[MACE-MPA-0 (machine-learned potential)] MnSiCO in Cm, No. 8, (001)-plane biaxial strain: -1.5%: energy relative to the unstrained cell = 4.908 meV/atom, mean in-plane stress, positive in tension = -4.537 GPa
[SevenNet-0 (machine-learned potential)] MgAg2SiTe4 in Ama2, No. 40 (remark: doubtful: it relaxed to a cell whose proportions differ from the given one's by over 8%): energy of formation = -0.22 eV per atom
[PBEsol] MgAl in P4/mmm, No. 123: volume = 18.9 Å³ per atom
[PBE] Co5Pt3Ni2 in P2/m: density of states within about 0.2 eV of the Fermi level = 1.104 states/eV per atom, spin polarisation near the Fermi level = -65.11 %, largest spin moment on one atom = 1.784 μB
[PBE+U] ZrVF6 in Fm-3m, No. 225: net moment = 0.38 μB per atom
[PET-OMat-S (machine-learned potential)] platinum silicide (PtSi) in F-43m, No. 216: shear modulus (Hill average) = 2.85 GPa, Young's modulus (Hill average) = 8.50 GPa, energy relative to the Pnma structure = 248.7 meV/atom
[PBEsol] MgZn2O3 in R3, No. 146, (0001)-plane biaxial strain: +1.6%: mean electron mass = 0.22 electron masses
[LDA] RbNb2O6 in Fd-3m, No. 227, cell parameters taken from RbW2O6: computed band gap = 0.00 eV
[r2SCAN] PbPdS2 in Imma, at 8 GPa: volume = 19.4 Å³ per atom
[PBE] ordered HgSe0.5Te0.5 in P2, No. 3 (remark: doubtful: it includes the strain energy of another functional's geometry): energy of formation = -0.15 eV per atom
[revPBE] alpha-CsPbI3 in Pm-3m: volume = 55.5 Å³ per atom [measured: CsPbI3 (Pnma): volume = 47.46 Å³/atom (295 K, diffraction)]
[PBE] GaVCSn in P3m1, No. 156, cell parameters taken from GaVCGe: mean distance to the nearest neighbour = 2.031 Å, mean distance from the Sn site to its 4 nearest neighbours = 2.732 Å
[PBE+D3(BJ)] In3GaSe3S in P3m1, No. 156, (0001)-plane biaxial strain: +1.6%: strain normal to the (0001) plane = -1.089 %
[PBE+D3(BJ)] W2MoReSe8 in Pm, No. 6: volume = 20.3 Å³ per atom
[r2SCAN] Fe2NiB3 in Cmcm: net moment = 0.43 μB per atom
[r2SCAN0] manganese telluride (MnTe) in Cmc2_1, No. 36: largest spin moment on one atom = 4.475 μB [measured: MnTe (NiAs type, P63/mmc): ordered moment = 5 μB (for Mn)]
[LDA] Sn2ScTaO6 in Pmm2, No. 25: volume = 13.1 Å³ per atom
[PBE] TaPbSe2 in P-6m2, No. 187, under 4 GPa: density of states within about 0.2 eV of the Fermi level = 0.396 states/eV per atom, mean Fermi velocity = 5.004 10⁵ m/s
[r2SCAN] sodium thioarsenate (Na3AsS4) in I-43m, No. 217, cell parameters taken from Na3SbS4: mean distance to the nearest neighbour = 2.462 Å, mean distance from the As site to its 4 nearest neighbours = 2.183 Å
[HSE06@PBE] GeSi2 in P-3m1, No. 164, +2.4% strain along the [1-100] axis, no transverse cell relaxation: computed smallest direct gap = 1.588 eV
[PBEsol] Ta2P3 in Pnma, No. 62: volume = 15.5 Å³ per atom
[PBE] Hg6Si2O7, sheet, +1.2% uniaxial strain along a shortest lattice vector: lattice constant a = 5.814 Å, lattice constant b = 9.719 Å, mean distance to the nearest neighbour = 1.836 Å, height between the outermost atoms = 4.404 Å, shortest distance from Hg to its first shell of neighbours = 2.110 Å, longest distance from Hg to its first shell of neighbours = 2.134 Å
[r2SCAN] hcp rhenium in P6_3/mmc, No. 194, under 2.5 GPa: volume = 14.6 Å³ per atom [measured: Re (P63/mmc) at ambient pressure: volume = 14.71 Å³/atom (diffraction)]
[SevenNet-l3i5 (machine-learned potential)] Cs2AgYF6 in Fm-3m, No. 225: volume = 20.7 Å³ per atom
[r2SCAN] ordered NbAs0.5P0.5 in Cm, No. 8: density of states within about 0.4 eV of the Fermi level = 0.245 states/eV per atom
[LDA] AlB5N6 in Cm, No. 8: computed smallest direct gap = 5.453 eV
[PET-OMAD-S+D3(BJ) (machine-learned potential)] BiSbTe3, freestanding sheet, both in-plane lattice constants changed by -3%: lowest optical phonon at the zone centre (negative if imaginary) = 42.29 cm⁻¹
[PBEsol] ordered Sn0.5Si0.5O2 in Cmmm, No. 65, -1.6% [100] uniaxial strain (remark: without LO-TO splitting): top optical phonon = 843 cm⁻¹
[r2SCAN] BiAlO3 in I4/mcm, No. 140 (remark: doubtful): hole mass (harmonic mean over directions) = 1.600 m_e
[SevenNet-l3i5+D3(BJ) (machine-learned potential)] Ca2TiSnO6 in P4/mmm, No. 123: energy of formation = -2.67 eV per atom
[WC] Ba2ZrTiO6 in Pmm2, +2% biaxial strain in the (001) plane: volume = 14.2 Å³ per atom
[rigid-ion Morse (force field)] ordered Sr0.5Ca0.5O in R-3m, No. 166, +1.2% [0001] uniaxial strain: volume = 15.3 Å³ per atom